Calculated properties

BaSiO3 (space group R-3m) was studied in r2SCAN, where its magnetic moment equals 0.0 μB per atom.
monoclinic Be2B2O5 (space group Cc, monoclinic) was studied in r2SCAN, where its magnetic moment equals 0.0 μB per atom.
Within HSE06, orthorhombic CuGaGe2Te6 (space group C222, orthorhombic) is found to have a magnetic moment of 0.0 μB per atom.
monoclinic TiTaO4 (space group Pc, monoclinic) was studied in r2SCAN+U (remark: the magnetic order is undecided), where its magnetic moment equals 0.2 μB per atom.
Within r2SCAN, KTaSb2O6 (space group Pmm2) is found to have a magnetic moment of 0.0 μB per atom.
rhombohedral Na4CaP14 (space group R-3, rhombohedral) was studied in HSE06, where its magnetic moment equals 0.0 μB per atom.
Experimentally, Fe3Sn (P63/mmc) has a saturation moment per atom of 1.7 μB (single crystal, 2 K, SQUID magnetometry). Within OFR2, hexagonal Fe3Sn (space group P63/mmc, hexagonal) is found to have a magnetic moment of 1.8 μB per atom.
Within r2SCAN+rVV10, orthorhombic ZnAl2As2Se (space group Cmc21, orthorhombic) is found to have a magnetic moment of 0.0 μB per atom.
Within r2SCAN, orthorhombic La3Co2Ge2H3O (space group Imm2, orthorhombic) is found to have a magnetic moment of 0.0 μB per atom.
Within HSE06, Al3BO6 (space group Pnma) is found to have a magnetic moment of 0.0 μB per atom.
monoclinic Li2TiO2 (space group P21/m, monoclinic) was studied in r2SCAN, where its magnetic moment equals 0.0 μB per atom.
tetragonal NaInSb2 (space group P-421m, tetragonal) was studied in r2SCAN, where its magnetic moment equals 0.0 μB per atom.
rhombohedral KGe2Si5Sb (space group R3m, rhombohedral) was studied in r2SCAN+rVV10, where its magnetic moment equals 0.0 μB per atom.
Within HSE06+D3, trigonal Sn9W4Se4S19 (space group P3, trigonal) is found to have a magnetic moment of 0.0 μB per atom.
Within HSE06, orthorhombic PbThTe3 (space group Fddd, orthorhombic) is found to have a magnetic moment of 0.0 μB per atom.
Within HSE06, Zr4Ni4Cu3In3Sn (space group R3m) is found to have a magnetic moment of 0.0 μB per atom.
Within r2SCAN, monoclinic Ti6C5 (space group C2/m, monoclinic) is found to have a magnetic moment of 0.0 μB per atom.
Within r2SCAN, tetragonal ScMgSb (space group P4/nmm, tetragonal) is found to have a magnetic moment of 0.0 μB per atom.
AgHgZnInS4 (space group I-4) was studied in r2SCAN, where its magnetic moment equals 0.0 μB per atom.
Within r2SCAN, triclinic Y7ZrW4N16 (space group P-1, triclinic) is found to have a magnetic moment of 0.0 μB per atom.
Within HSE06, rhombohedral CsSbO3 (space group R-3, rhombohedral) is found to have a magnetic moment of 0.0 μB per atom.
Within HSE06+D3, trigonal palladium disulfide (space group P-3m1, trigonal) is found to have a magnetic moment of 0.0 μB per atom.
Within r2SCAN, monoclinic Sc2GeO5 (space group C2/c, monoclinic) is found to have a magnetic moment of 0.0 μB per atom.
CuAu2TaTeSe3 (space group Cm) was studied in r2SCAN, where its magnetic moment equals 0.0 μB per atom.